{"formula": "Hf6FeSe2", "sg": "P31m", "case": "neutral Hf vacancy (14-fold site), 27-atom cell, from the pure elements", "xc": "r²SCAN", "E_f [eV]": 2.3}
{"formula": "PtNbSeSTe2", "case": "isolated sheet", "xc": "WC", "remark": "doubtful: it includes the strain energy of another functional's geometry", "mixing enthalpy ΔH_mix with respect to NbPtSe2Te2 and NbPtS2Te2 in the same 2D structure [meV atom⁻¹]": 3.700}
{"formula": "Co4IrTa", "sg": "F-43m, no. 216", "xc": "GGA-PBEsol", "density of states within about 0.4 eV of the Fermi energy [states/eV per atom]": 1.361, "spin polarization near the Fermi level [%]": -47.09, "maximum atom-resolved spin moment [μB]": 1.305}
{"formula": "AlWO4", "sg": "C2/m, no. 12", "case": "cobalt-for-aluminum substitution, 25% Co-doped", "xc": "r²SCAN", "remark": "doubtful: the moment doesn't fit the electron count, so bands are partly filled on this k-mesh", "total magnetization of the cell [μB]": 2.5, "maximum atom-resolved spin moment [μB]": 2.413}
{"formula": "ordered BiSbS0.5Te2.5", "sg": "P2/m, no. 10", "case": "isolated sheet, 1 ML", "xc": "sX-LDA", "calculated bandgap energy [eV]": 0.8}
{"formula": "In2GaSb3", "sg": "C2/m", "xc": "HISS", "density of states within about 0.4 eV of the Fermi energy [states/eV per atom]": 0.275}
{"formula": "GaCu2Pt5 (100)", "sg": "Pbam, no. 55", "case": "t_film = 5.4 Å", "xc": "r2SCAN+SOC", "workfunction [eV]": 5.1}
{"formula": "Au2CaSi2 (100)", "sg": "I4/mmm, no. 139", "case": "t_film = 12.9 Å", "xc": "TM", "density of states within about 0.2 eV of the Fermi energy [states/eV per atom]": 0.388}
{"formula": "Pb3Sn2HgTe6", "sg": "Pm", "xc": "HSE", "remark": "doubtful: the average over energy may be far from the value at the Fermi level itself, and can even change the other way", "density of states within about 0.4 eV of the Fermi energy [states/eV per atom]": 0.125}
{"formula": "Ga2Zn2MgBa (11-20)", "sg": "P-3m1, no. 164", "case": "t_film = 4.4 Å", "xc": "r²SCAN", "mean distance to the closest neighbouring atom [angstrom]": 2.781, "film thickness t from the outermost nuclear positions [angstrom]": 2.598, "shortest interatomic distance [angstrom]": 2.547}
{"formula": "MgBaGe", "sg": "Pnma, no. 62", "xc": "GGA-PBEsol", "mean atomic volume [Å^3/atom]": 28, "expt.": "MgBaGe (P4/nmm): volume 28.42 Å³/atom (diffraction)"}
{"formula": "Al3Ti", "sg": "R-3m, no. 166", "case": "neutral aluminum monovacancy (next to 9 Al and 3 Ti), 36-atom supercell, Ti-rich conditions", "xc": "r²SCAN", "E_f [eV]": 1.8}
{"formula": "Al2GaAs3 (100)", "sg": "Pmn21, no. 31", "case": "t_film = 4.0 Å", "xc": "HSE", "calculated bandgap energy [eV]": 2.5}
{"formula": "NiCuLaGe2 (100)", "sg": "I-4m2, no. 119", "case": "t_film = 4.2 Å", "xc": "WC", "workfunction [eV]": 3.6}
{"formula": "ordered Ga0.5Al0.5P0.75As0.25 (11-20)", "sg": "P3m1, no. 156", "case": "t_film = 7.8 Å", "xc": "r2SCAN+D4", "calculated bandgap energy [eV]": 2.1}
{"formula": "BiCoLa4Sb", "sg": "Amm2, no. 38", "xc": "r²SCAN", "density of states within about 0.4 eV of the Fermi energy [states/eV per atom]": 0.633, "arithmetic mean of the Voigt and Reuss shear moduli [GPa]": 14.64, "Young's modulus E in the Hill approximation [GPa]": 39.78, "max. Γ phonon freq. (computed cell) [cm-1]": 139.0, "mixing energy relative to La4CoBi2 and La4CoSb2 in the Cmmm structure [meV atom⁻¹]": 0.658, "Voigt-Reuss-Hill Poisson ratio ν_VRH": 0.358}